| crystal | symmetry | case | measured | functional | result |
|---|---|---|---|---|---|
| KPt₄SiAs₂ | P4/mmm | spin polarisation off | - | DFT (r2SCAN) | calculated density 10.41 g/cc; cohesive energy 4.85 eV atom⁻¹; total DOS at the Fermi energy 0.39 per eV per atom |
| CsAg2As | I41/amd | - | - | hybrid DFT (HSE06) | calculated bandgap 1.27 eV |
| ordered MgIn₂.₅Ga₀.₅ | P4/mmm | - | - | DFT-PBE | calculated density 5.91 g/cc; energy above the lowest-energy combination of other phases 19 meV atom⁻¹; cohesive energy 2.19 eV atom⁻¹; total DOS at the Fermi energy 0.38 per eV per atom |
| RbAlO₂ (rubidium aluminum oxide) | P4₁2₁2 | - | RbAlO2 (Fd-3m): volume 15.47 Å³/atom (diffraction) | DFT-PBE | average volume per atom 16.2 A^3/atom |
| HgZrS₂ (mercury zirconium sulfide) | P6₃/mmc | spin polarisation off | - | DFT (r2SCAN) | heat of formation -1.32 eV atom⁻¹ |
| NaPrTe₂ (sodium praseodymium telluride) | R3̄m | - | NaPrTe2 (Fd-3m): volume 33.19 Å³/atom (diffraction) | DFT-PBE | average volume per atom 34.4 A^3/atom |
| K₂Mn₃I₈ (potassium manganese iodide) | R3̄m | - | - | r2SCAN+U+rVV10 | energy lowering from the trial's own spin structure to the most stable one found, whether collinear or non-collinear 0.0 meV per magnetic atom; non-collinear energy gain ΔE at fixed cell and atomic positions 0.0 meV per magnetic atom; noncollinear stabilization energy relative to the most stable collinear configuration 0.0 meV per magnetic atom; stabilisation energy of non-coplanar magnetic order with respect to the lowest-energy planar or collinear order 0.0 meV per magnetic atom; E_FM − E_min (minimum over collinear and non-collinear orders) 0.0 meV per magnetic atom; net magnetization after relaxing the spin orientations 0.35 T |
| K-Au-Sn compound K₃AuSn₄ | Pmmn | - | - | DFT (r2SCAN) | calculated density 4.50 g/cc; energy above the lowest-energy combination of other phases -42 meV atom⁻¹; cohesive energy 2.76 eV atom⁻¹ |
| SrPa2O6 | C2/m | - | - | DFT (r2SCAN) | calculated density 8.67 g/cc; energy above the lowest-energy combination of other phases -123 meV atom⁻¹; cohesive energy 7.38 eV atom⁻¹ |
| CuBeAs (copper beryllium arsenide) | F4̄3m | - | - | HSEsol | calculated bandgap 1.08 eV |
| Rb₂P₃ (rubidium phosphide) | Fmmm | - | - | DFT-PBE | total magnetic moment per atom 0.00 Bohr magnetons per atom |
| Hg₂CdS₃ (mercury cadmium sulfide) | C2 | - | - | DFT (r2SCAN) | total magnetic moment per atom 0.00 Bohr magnetons per atom |
| Sr₂CuO₂F₂ | I4/mmm | - | - | DFT (r2SCAN) | average volume per atom 14.1 A^3/atom |
| LiAuS2 | P-1 | - | - | DFT (r2SCAN) | calculated density 5.74 g/cc; energy above the lowest-energy combination of other phases 91 meV atom⁻¹; cohesive energy 3.27 eV atom⁻¹ |
| NaCu₃O₄ (sodium copper oxide) | P4/mmm | - | - | DFT (r2SCAN) | average volume per atom 12.1 A^3/atom |
| YMgScSe4 | Imma | - | - | DFT (r2SCAN) | calculated density 4.24 g/cc; energy above the lowest-energy combination of other phases 10 meV atom⁻¹; cohesive energy 4.75 eV atom⁻¹ |
| SrAc2S4 | Cc | - | - | hybrid DFT (HSE06) | calculated bandgap 3.33 eV |
| NaTaO₃ (sodium tantalum oxide) | R3̄ | - | NaTaO3 (perovskite type, Pnma): density 7.119 g/cm³ (X-ray cell volume) | DFT (r2SCAN) | calculated density 6.52 g/cc; energy above the lowest-energy combination of other phases 28 meV atom⁻¹; cohesive energy 6.38 eV atom⁻¹ |
| LiSn2Te3 | C2/c | - | - | DFT (r2SCAN) | heat of formation -0.46 eV atom⁻¹ |
| Cs₃CoO₃(O₂) | C2/m | - | - | r2SCAN+U | heat of formation -1.23 eV atom⁻¹ |
| Li₇Rh₅Ir₂B₄ (lithium rhodium iridium boride) | Amm2 | - | - | DFT (r2SCAN) | calculated density 7.39 g/cc; energy above the lowest-energy combination of other phases 44 meV atom⁻¹; cohesive energy 4.73 eV atom⁻¹; total DOS at the Fermi energy 0.29 per eV per atom |
| CaNi₂As₂ (calcium nickel arsenide) | I4/mmm | - | - | r2SCAN+rVV10 | heat of formation -0.74 eV atom⁻¹ |
| RbOsO3 | P63/mmc | - | - | DFT (r2SCAN) | total magnetic moment per atom 0.00 Bohr magnetons per atom |
| CaMn2N2 | Immm | start: r²SCAN | - | DFT (r2SCAN) | energy gap E_g of the r²SCAN calculation used as input to G₀W₀ 0.43 eV |
| Mg2BeN2 | Ibam | - | - | hybrid DFT (HSE06) | total magnetic moment per atom 0.00 Bohr magnetons per atom |
| AcBr₃ (actinium bromide) | P6₃/m | - | - | r2SCAN+rVV10 | calculated lowest direct bandgap 4.55 eV |
| MnAlB₄ (manganese aluminum boride) | P6/mmm | - | - | DFT (r2SCAN) | heat of formation -0.18 eV atom⁻¹ |
| orthorhombic Ga₂Se₃ | - | - | Ga2Se3 (Cc): volume 24.56 Å³/atom (diffraction) | r2SCAN+rVV10 | average volume per atom 24.6 A^3/atom |
| monoclinic Li₂ZrO₃ | C2/c | - | smallest direct gap 5.5 eV (powder, UV-vis diffuse reflectance) | DFT-PBE | calculated bandgap 3.94 eV |
| LuYSnI₂ (lutetium yttrium tin iodide) | P2/m | - | - | DFT (r2SCAN) | average volume per atom 35.9 A^3/atom |
| ZnCrO3 | P-1 | - | - | r2SCAN+rVV10 | max. atomic moment 1.66 μB; magnetization 0.47 T; ferromagnetic stabilization energy relative to the lowest competing magnetic order 22 meV per magnetic atom |
| fergusonite LaNbO4 | C2/c | - | band gap 4.35 eV (monoclinic fergusonite, powder, UV-vis diffuse reflectance) | hybrid DFT (HSE06) | calculated bandgap 5.37 eV |